Simulation summary

DFT (LDA) run on 3R-MoS2, 2D sheet, 4-layer slab (remark: doubtful) finished: E_vac − E_VBM = 5.28 eV; vs experiment: MoS2 (2H monolayer, P63/mmc): ionisation energy = 6.02 eV (monolayer, UPS)
PBE+D3 run on rhombohedral BiSbSeTe2 (R3m, rhombohedral), 2D sheet, 3-layer slab (remark: doubtful) finished: E_vac − E_VBM = 4.98 eV
PBE0@PBE run on (110)-oriented chalcopyrite AgGaS2 surface, film 4.1 angstroms in thickness finished: E_vac − E_VBM = 7.55 eV
r2SCAN+D3(BJ)-ATM run on 3R-WS2 (R3m), sheet, 3 layers (remark: doubtful) finished: E_vac − E_VBM = 5.32 eV; vs experiment: WS2 (R3m): ionisation energy = 5.74 eV (film, 1 layer)
DFT-PBEsol run on (100)-oriented tetragonal GaAlN2 surface (P-4m2, tetragonal), film 7.9 angstroms in thickness finished: E_vac − E_VBM = 5.59 eV
DFT-PBEsol run on (100)-oriented tetragonal SnSiO4 surface (I-4, tetragonal), film 7.9 angstroms in thickness finished: E_vac − E_VBM = 8.43 eV
DFT (r2SCAN) run on V2MoO8, titanium atom occupying a vanadium lattice site (Ti_V) (site 2 of 2) in a sheet, sublattice concentration 1/6 (remark: doubtful) finished: E_vac − E_VBM = 8.80 eV
PBE+D3(BJ) run on rhombohedral InGaSe2 (R3m, rhombohedral), 2D sheet, 2-layer slab (remark: doubtful) finished: E_vac − E_VBM = 5.74 eV